First-principles data

At the r²SCAN level, Zr₂As [I4/mmm, No. 139] shows a lowest Γ-point phonon frequency excluding acoustic modes (imaginary reported as negative) of 94.21 1/cm.
According to r2SCAN+rVV10, K2ScSbTeS3 [Pm] (remark: doubtful: it includes the strain energy of another functional's geometry) has an energy relative to the composition-weighted average of K₂ScSbTe₄ and K₂ScSbS₄ in their P2/m forms of 42.06 meV atom⁻¹.
According to HSE, CsRbAu2O4 [Amm2] has an atomic volume of 24 Å^3/atom.
At the MACE-MPA-0 (machine-learned potential) level, Au₃Nb₄ [P6/mmm, No. 191] shows a modulus of rigidity (Hill average) of 66.69 GPa, a VRH-averaged elastic modulus E of 179.1 GPa, a second-order elastic constant C11 of 297.1 GPa, a second-order elastic constant C12 of 166.4 GPa, a second-order elastic constant C13 of 121.7 GPa and a second-order elastic constant C33 of 294.8 GPa.
According to r²SCAN, 8H-ZnS [P63mc] has an atomic volume of 20 Å^3/atom. Measurements on ZnS (P63mc) find a volume of 19.71 Å³/atom (8-layer polytype, diffraction).
According to HSE, PtRh₂Ru [I4̄m2, No. 119] has a ΔEf of 0.0 eV/atom.
At the rVV10 level, Sn3Ge2S10 [P-3m1] shows a second-order elastic constant C13 of 17.37 GPa, a second-order elastic constant C33 of 33.52 GPa, a second-order elastic constant C44 of 9.70 GPa and a Hill-averaged Poisson ratio of 0.274.
According to HSE, Cu₂Te₂S [C2/m, No. 12] (+3% biaxial strain in the (001) plane) has a theoretical band gap Eg of 0.0 eV.
According to r2SCAN+D3(BJ)-ATM, Ga₃SiCN₃ [Pm, No. 6] has a ΔEf of -0.6 eV/atom.
According to PET-OMat-S (machine-learned potential), PtNi3Ge2 [P4mm] has a modulus of rigidity (Hill average) of 24.77 GPa, a VRH-averaged elastic modulus E of 70.94 GPa, a second-order elastic constant C11 of 196.3 GPa, a second-order elastic constant C12 of 166.2 GPa, a second-order elastic constant C13 of 138.0 GPa and a second-order elastic constant C33 of 291.3 GPa.
At the PET-OMat-S (machine-learned potential) level, Ga2AsN [Pmc21] shows an atomic volume of 17 Å^3/atom.
At the GGA-PBEsol level, Al₂Cu₃ [I4/mmm, No. 139] shows an atomic volume of 13 Å^3/atom.
At the GFN1-xTB (tight binding) level, β-silicon carbide (-0.5% biaxial strain in the (111) plane) shows an energy difference ΔE with respect to the unstrained lattice of 0.865 meV atom⁻¹ and an average of the two in-plane principal stresses (tension taken as positive) of -2.508 GPa.
According to DD-r2SCANH, Ga4AlBN6 [R3] (-2% uniaxial strain along [0001]) has a theoretical band gap Eg of 4.8 eV.
At the SOGGA11 level, AlMo₂C [R3̄m, No. 166] shows a lowest Γ-point phonon frequency excluding acoustic modes (imaginary reported as negative) of 120.4 1/cm.
At the HSE level, Au₂Nb [P6/mmm, No. 191] shows an atomic volume of 17 Å^3/atom. Experimentally, it has a volume of 16.69 Å³/atom (diffraction).
At the HSE level, Zn₂CdCaS₄ [Amm2, No. 38] (+0.75% uniaxial strain along [100]) shows a theoretical band gap Eg of 2.8 eV.
According to M06-SX, GeTe [P3m1] has a density of states within about 0.4 eV of the Fermi energy of 0.066 states/eV per atom.
At the vdW-DF2 level, TaW2MoAs4 [Pmm2] (on the lattice of TaW2MoP4) shows a theoretical band gap Eg of 0.0 eV.
According to GGA-PBEsol, CdMg₃Rb₂Cs₂P₄ [Fmm2, No. 42] has an atomic volume of 27 Å^3/atom.
According to HSE, lithium orthotantalate [C2/m, No. 12] (-3% biaxial strain in the (001) plane, other dimensions held) has a theoretical band gap Eg of 3.7 eV. Experiment gives unstrained Li3TaO4 (alloy, Fm-3m) a band gap of 4.65 eV.
According to r²SCAN, ordered GaAs₀.₈₇₅Sb₀.₁₂₅ [P4̄m2, No. 115] has an atomic volume of 23 Å^3/atom.
At the GGA-PBEsol level, Al₂GaInSb₄ [P4̄m2, No. 115] shows a directionally averaged hole effective mass (harmonic mean) of 0.086 m_e, a modulus of rigidity (Hill average) of 27.03 GPa, a VRH-averaged elastic modulus E of 68.81 GPa, a second-order elastic constant C11 of 92.01 GPa and a second-order elastic constant C12 of 21.83 GPa.
According to r²SCAN, indium oxide [R3m, No. 160] (remark: without LO-TO splitting) has a maximum zone-center phonon frequency (no LO-TO splitting) of 612 1/cm. In experiments on In2O3 (Ia-3), the highest zone-centre phonon is 636 cm⁻¹ (at 10 K, by Raman spectroscopy, on a single crystal).